DFT results

PET-OMat-S (machine-learned potential) gives ZnSiN2 (zinc silicon nitride) in P3m1 a shear modulus (Hill average) of 88.69 GPa, a Young's modulus (Hill average) of 224.9 GPa, an elastic constant C11 of 288.7 GPa, an elastic constant C12 of 109.5 GPa, an elastic constant C13 of 77.21 GPa and an elastic constant C33 of 349.9 GPa.
LAK gives Pb2HfTiO6 in Imm2 a hole mass (harmonic mean over directions) of 0.574 m_e.
MACE-MPA-0+D3(BJ) (machine-learned potential) predicts that InGa2Al2N5 in R3m has a lowest optical phonon at the zone centre (negative if imaginary) of 72.39 cm⁻¹.
DFT (PBE) predicts that CuAl3 in R-3m (+1.5% biaxial strain in the (11-20) plane) (remark: doubtful) has a mean in-plane stress, positive in tension of 2.231 GPa.
MACE-MPA-0 (machine-learned potential) gives InScO3 in P3m1 a lowest optical phonon at the zone centre (negative if imaginary) of 129.6 cm⁻¹.
HSE06@PBE predicts that ordered Ge0.5Sn0.5O in P4mm has a calculated band gap of 1.40 eV.
DFT (PBE) predicts that rock-salt barium telluride has a shear modulus (Hill average) of 16.61 GPa, a Young's modulus (Hill average) of 41.69 GPa, an elastic constant C11 of 66.84 GPa, an elastic constant C12 of 9.16 GPa and an elastic constant C44 of 11.28 GPa.
In the lab, InMnO3 (hexagonal manganite, P63cm) shows an ordered moment of 3.25 μB (for Mn, 1.5 K, neutron powder diffraction). DFT (PBEsol) gives InMnO3 in P63/mmc (spins ferromagnetic) a density of states within about 0.2 eV of the Fermi level of 0.164 states/eV per atom, a spin polarisation near the Fermi level of -13.57 % and a largest spin moment on one atom of 2.981 μB.
DFT (PBEsol) gives ordered Zr0.5Hf0.5O2 in P4/mmm a calculated smallest direct gap of 3.335 eV.
PET-OMAD-S (machine-learned potential) predicts that Mn3Ir in P63/mmc (+1.6% biaxial strain in the (11-20) plane) has an energy relative to the unstrained cell of 9.373 meV/atom and a mean in-plane stress, positive in tension of 8.195 GPa.
SevenNet-l3i5 (machine-learned potential) predicts that ZrPbS in P4/nmm (at 1.5 GPa) has a volume of 20.8 Å³/atom.
DFT (PBEsol) gives TiTa2NbO8 in Imm2 a formation energy of -2.78 eV/atom.
DFT (PBEsol) gives Au2Ga2SeTe3 in Pmm2 (at 4.5 GPa) (remark: doubtful) a mean distance from the Au site to its 6 nearest neighbours of 2.798 Å.
DFT (PBEsol) predicts that Tl2Ge2Cl3Br3 in P-4m2 (remark: doubtful: the gap is so narrow that the bands may be inverted) has a hole mass (harmonic mean over directions) of 0.021 m_e.
PET-OMAD-S (machine-learned potential) predicts that Ga4NPAs2 in I-4 (-1% biaxial strain in the (001) plane) has an energy relative to the unstrained cell of 1.540 meV/atom and a mean in-plane stress, positive in tension of -1.349 GPa.
PET-OMAD-S (machine-learned potential) gives Li3Ge in Fm-3m a volume of 14.7 Å³/atom.